DFT results

compound	symmetry	case	theory	remark	result	experiment
RePt9	P-6m2	-	DFT-LDA	-	ρ 21.89 g/cm³; average nearest-neighbour interatomic distance 2.708 Å; unit cell dimension a 2.731 Å; cell length c 22.81 Å; average Pt-site bond length (12 nearest neighbors) 2.759 Å	-
CoLaO₂Te	Pmm2, no. 25	-	GGA-PBE	-	ρ 6.198 g/cm³; average nearest-neighbour interatomic distance 2.255 Å; unit cell dimension a 3.420 Å; length of lattice vector b 3.481 Å; cell length c 8.043 Å; average Te-site bond length (2 nearest neighbors) 2.543 Å	-
Fe₂Pt	I4/mmm, no. 139	-	GGA-PBEsol	-	ρ 13.35 g/cm³; average nearest-neighbour interatomic distance 2.486 Å; unit cell dimension a 2.893 Å; cell length c 9.120 Å; average Pt-site bond length (12 nearest neighbors) 2.710 Å	-
SSe₃Sn₂	P3̄m1, no. 164	-	PBE+D3(BJ)	-	ρ 5.933 g/cm³; average nearest-neighbour interatomic distance 2.762 Å; unit cell dimension a 3.781 Å; cell length c 22.89 Å; average Sn-site bond length (6 nearest neighbors) 2.778 Å	-
cubic CsPbF3	Pm-3m	+0.5% uniaxial strain along [001]	GGA-PBEsol	-	ρ 5.930 g/cm³; average nearest-neighbour interatomic distance 2.601 Å; distance from lead to the closest atom in its first coordination shell 2.400 Å; distance from Pb to its farthest first-shell neighbor 2.414 Å; average strain perpendicular to the loading direction -0.087 %	unstrained CsPbF3 (Pm-3m): density 6 g/cm³
1T-NbSe₂	-	-	PBE+D3(BJ)	-	ρ 6.722 g/cm³; average nearest-neighbour interatomic distance 2.596 Å; unit cell dimension a 3.425 Å; cell length c 6.101 Å; average Se-site bond length (3 nearest neighbors) 2.596 Å	a = 3.53, c = 6.29 Å (1T); NbSe2 (4H): density 6.46 g/cm³
CdMnTe2	I-42d	-	GGA-PBE	not the ground state	ρ 5.161 g/cm³; average nearest-neighbour interatomic distance 2.775 Å; unit cell dimension a 6.474 Å; cell length c 12.97 Å; minimum Cd–neighbor distance d_min 2.871 Å	-
BaO₆SnSrZr	F4̄3m, no. 216	uniaxially strained by -1.5% along [001]	GGA-PBEsol	-	ρ 6.351 g/cm³; average nearest-neighbour interatomic distance 2.213 Å; distance from zirconium to the closest atom in its first coordination shell 2.040 Å; distance from Zr to its farthest first-shell neighbor 2.075 Å; average strain perpendicular to the loading direction 0.338 %	-
TiCo2Be	Fm-3m	-	GGA-PBE	-	ρ 6.671 g/cm³; average nearest-neighbour interatomic distance 2.417 Å; unit cell dimension a 5.583 Å; average Be-site bond length (8 nearest neighbors) 2.417 Å	-
CuGaO2	Pna21	-	PBE+D3(BJ)	-	ρ 5.743 g/cm³; average nearest-neighbour interatomic distance 1.896 Å; unit cell dimension a 5.364 Å; length of lattice vector b 6.514 Å; cell length c 5.471 Å; minimum Cu–neighbor distance d_min 1.971 Å	a = 5.46, b = 6.61, c = 5.274 Å (293 K, synchrotron powder X-ray diffraction, on the paper's own axes); CuGaO2 (R-3m): density 6.034 g/cm³ (X-ray)
KLuAlTaO6	P4mm	-	GGA-PBE	-	ρ 7.191 g/cm³; average nearest-neighbour interatomic distance 2.066 Å; unit cell dimension a 3.925 Å; cell length c 7.766 Å; average Lu-site bond length (4 nearest neighbors) 2.331 Å	-
NaSb	Fd3̄m, no. 227	-	GGA-PBE	-	ρ 4.260 g/cm³; average nearest-neighbour interatomic distance 3.322 Å; unit cell dimension a 7.671 Å; average Sb-site bond length (8 nearest neighbors) 3.322 Å	NaSb (P21/c): density 4.03 g/cm³ (X-ray)
PdSnY	F4̄3m, no. 216	-	r²SCAN	-	ρ 7.210 g/cm³; average nearest-neighbour interatomic distance 2.864 Å; unit cell dimension a 6.614 Å; average Y-site bond length (4 nearest neighbors) 2.864 Å	-
BaReH9	P63/mmc	-	GGA-PBE	-	ρ 4.766 g/cm³; average nearest-neighbour interatomic distance 1.797 Å; unit cell dimension a 5.256 Å; cell length c 9.688 Å; average Ba-site bond length (18 nearest neighbors) 2.866 Å	density 4.86 g/cm³, a = 5.287, c = 9.323 Å (powder, X-ray diffraction)
Al₈S₂Se₃Te₃	P3m1, no. 156	-	PBE+D3(BJ)	-	ρ 3.614 g/cm³; average nearest-neighbour interatomic distance 2.495 Å; unit cell dimension a 3.813 Å; cell length c 32.83 Å; average Al-site bond length (4 nearest neighbors) 2.519 Å	-
La2CuTiSe6	Fm-3m	-	GGA-PBEsol	-	ρ 6.255 g/cm³; average nearest-neighbour interatomic distance 2.612 Å; unit cell dimension a 9.713 Å; average Se-site bond length (2 nearest neighbors) 2.428 Å	-
IInMgTe₂	P2/m, no. 10	-	GGA-PBEsol	-	ρ 5.393 g/cm³; average nearest-neighbour interatomic distance 2.865 Å; unit cell dimension a 4.409 Å; length of lattice vector b 4.145 Å; cell length c 8.923 Å; conventional-cell β 100.2 degrees	-
S₃SnZn₂	P3̄m1, no. 164	-	GGA-PBEsol	-	ρ 5.260 g/cm³; average nearest-neighbour interatomic distance 2.583 Å; unit cell dimension a 3.698 Å; cell length c 9.212 Å; average Zn-site bond length (6 nearest neighbors) 2.543 Å	-
FeNi2Cu	R3m	-	GGA-PBEsol	-	ρ 9.132 g/cm³; average nearest-neighbour interatomic distance 2.458 Å; unit cell dimension a 2.467 Å; cell length c 24.50 Å; average Fe-site bond length (12 nearest neighbors) 2.483 Å	-
CsCuO	I4/mmm, no. 139	-	r²SCAN	-	ρ 4.780 g/cm³; average nearest-neighbour interatomic distance 2.224 Å; unit cell dimension a 9.756 Å; cell length c 6.203 Å; average Cs-site bond length (4 nearest neighbors) 3.069 Å	-
GeO₂Ti₂	I4̄m2, no. 119	-	PBE+D3(BJ)	-	ρ 4.139 g/cm³; average nearest-neighbour interatomic distance 1.981 Å; unit cell dimension a 3.102 Å; cell length c 16.70 Å; average Ge-site bond length (4 nearest neighbors) 2.694 Å	-
rocksalt NSc	-	under biaxial strain of -2% in the (001) plane	GGA-PBEsol	-	ρ 4.535 g/cm³; average nearest-neighbour interatomic distance 2.188 Å; distance from nitrogen to the closest atom in its first coordination shell 2.188 Å; distance from N to its farthest first-shell neighbor 2.255 Å; (001) out-of-plane strain 1.023 %	unstrained NSc (Fm-3m): density 4.298 g/cm³ (X-ray)
TiTa	Cmmm	-	DFT-LDA	-	ρ 11.49 g/cm³; average nearest-neighbour interatomic distance 2.778 Å; unit cell dimension a 3.194 Å; length of lattice vector b 4.553 Å; cell length c 4.546 Å; average Ta-site bond length (8 nearest neighbors) 2.779 Å	-
C₂NbSi	P6₃mc, no. 186	-	GGA-PBE	-	ρ 4.847 g/cm³; average nearest-neighbour interatomic distance 1.967 Å; unit cell dimension a 3.207 Å; cell length c 11.15 Å; average Nb-site bond length (4 nearest neighbors) 2.089 Å	-